Compound	Symmetry	Case	Functional	Remark	Result	experimental value
In6GaSbAs6	R3m	-	r2SCAN+D3(BJ)-ATM	doubtful: so small a gap may close between the k-points	calculated band gap 0.1 eV	-
YSO	Cmce	-	r2SCAN+D3(BJ)	-	mean atomic volume 16 Å3/atom	-
Cs2 Mg1 Pb1 S2 Se2	C2, no. 5	-	GGA-PBEsol	doubtful	effective mass of electrons 0.41 m₀	-
Be2Au	Fd-3m	on the lattice of Be2Cu	HSE	-	density of states N(E) averaged over approximately EF ± 0.2 eV 0.095 states/eV per atom	-
post-perovskite MgGeO3	-	(010) in-plane biaxial strain of -2%	r²SCAN	-	calculated band gap 4.0 eV	unstrained MgGeO3 (Pbca): optical gap 5.68 eV (polycrystal, 295 K, diffuse reflectance)
double perovskite Ba2MnWO6	Fm-3m	-	GGA-PBEsol	not the ground state	magnetization M 0.5 μ_B/atom	-
Hf2SnSiO8	I-4m2	-	WC	doubtful: it includes the strain energy of another functional's geometry	formation energy -2.8 eV/atom	-
Al1 Ba2 Co1	R3m, no. 160	at the lattice parameters of Ba2CoGa	HSE	-	calculated band gap 0.0 eV	-
delafossite CuAlO2	R-3m, no. 166	under uniaxial strain of +1.6% in the [11-20] direction	HSE06+BSE	-	lowest optically allowed excitonic transition energy 3.578 eV; 589 nm refractive index with excitonic contributions included 2.462	-
ordered Ba0.25Sr0.75O	Pm-3m, no. 221	external pressure of 8 GPa	PET-MAD-S 1.6 (machine-learned potential)	-	κl,avg (300 K) 7.132 W m⁻¹ K⁻¹; isotropic average of the lattice thermal conductivity tensor at 300 K in the absence of isotopic disorder 7.153 W m⁻¹ K⁻¹	-
In1 K2 Sr1	P4/mmm, no. 123	-	HISS+SOC	-	density of states N(E) averaged over approximately EF ± 0.2 eV 0.974 states/eV per atom	-
Fr1 I6 In1 Lu1 Rb1	F-43m, no. 216	-	r2SCAN+D4	doubtful: the cell and its end members may not have kept one structure	alloy formation enthalpy from the Fm-3m parent compounds Fr2LuInI6 and Rb2LuInI6 0.156 meV/atom	-
Ba1 Pd1 Sr3	Pm-3m, no. 221	-	GGA-PBEsol	without LO-TO splitting	maximum zone-center phonon frequency (no LO-TO splitting) 133 cm-1	-
Li3 Te1	Pm-3m, no. 221	-	r²SCAN	-	electron-phonon coupling constant λ 0.185; 300 K electron mean free path 17.29 nm	-
Al1 Te2 Y1	Pm, no. 6	-	LDA (VWN)	-	calculated band gap 0.0 eV	-
Au1 Ge4 Ni4 Pd1 Rh2	I4mm, no. 107	(001) in-plane biaxial strain of +1.6%, no out-of-plane cell relaxation	GGA-PBEsol	without LO-TO splitting	maximum zone-center phonon frequency (no LO-TO splitting) 297 cm-1	-
Ga1 I5 Rb4	I4, no. 79	-	LDA	doubtful: it includes the strain energy of another functional's geometry	formation energy -1.5 eV/atom	-
Ca2 Ge2 La4 N1 O1	I4/mmm, no. 139	-	r²SCAN	-	formation energy -1.3 eV/atom	-
Ag1 Mg1 Sn2 Sr1	I-4m2, no. 119	+3% strain along [001], no Poisson relaxation	HSE03	without LO-TO splitting	maximum zone-center phonon frequency (no LO-TO splitting) 219 cm-1	-
Ag1 As1 Be1	P63/mmc, no. 194	-	r2SCAN0	-	calculated band gap 1.4 eV	-
LiTaIrIn	F-43m	-	r2SCAN50	-	calculated band gap 3.7 eV	-
Al1 Cu1 Mo1	Imma, no. 74	-	GGA-PBEsol	-	minimum optical phonon frequency ω_min at the Γ point (imaginary modes negative) 116.1 cm-1; electron-phonon coupling constant λ 0.366; 300 K electron mean free path 4.638 nm	-
Ag1 In1	P-1, no. 2	-	GGA-PBEsol	-	density of states N(E) averaged over approximately EF ± 0.2 eV 0.280 states/eV per atom; unscreened plasma energy averaged over polarisation directions 6.828 eV; direction-averaged ρλ 12.88 10⁻¹⁶ Ω m²	-
Ca2 Mn1 O3	P-3m1, no. 164	-	HSE	doubtful	directional harmonic mean hole mass ⟨1/mh*⟩⁻¹ 1.234 m₀	-
ordered In0.5Al0.5N	R-3m, no. 166	external pressure of 12 GPa	GGA-PBEsol	-	minimum optical phonon frequency ω_min at the Γ point (imaginary modes negative) 205.0 cm-1; κ_lat ⊥ c at 300 K 21.38 W m⁻¹ K⁻¹	-
Ge1 Si1 Sn1 Sr2	Pm, no. 6	-	GGA-PBEsol	-	mean atomic volume 27 Å3/atom	-
CaPdAuP2	I-4m2	-	WC	-	density of states N(E) averaged over approximately EF ± 0.2 eV 0.253 states/eV per atom	-
K2 O5 S2	P21/m, no. 11	(001) in-plane biaxial strain of -1.5%	PET-MAD-S 1.6+D3(BJ) (machine-learned potential)	without LO-TO splitting	maximum zone-center phonon frequency (no LO-TO splitting) 1160 cm-1	-
Ga1 Si1 Ti1	Cmcm, no. 63	-	GGA-PBEsol	-	elastic-constant Debye temperature TD 548.3 K	-
Au2 Ba1 Mg1 O8 V2	P-3, no. 147	-	PBEsol+U	-	effective mass of electrons 0.82 m₀	-
Ag1 Ni2 S4 V1	P-42m, no. 111	under uniaxial strain of +1.2% in the [110] direction	GGA-PBEsol	-	magnetization M 0.2 μ_B/atom	-
Au1 Ba1 Ge1 In2	I4mm, no. 107	at the lattice parameters of BaAuAl2Ge	GGA-PBEsol	-	density of states N(E) averaged over approximately EF ± 0.2 eV 0.285 states/eV per atom; unscreened plasma energy averaged over polarisation directions 4.217 eV; Drude plasma frequency for light polarized in the basal plane 4.790 eV; c-axis unscreened plasma energy 2.732 eV; direction-averaged ρλ 21.22 10⁻¹⁶ Ω m²; basal-plane ρλ 17.00 10⁻¹⁶ Ω m²	-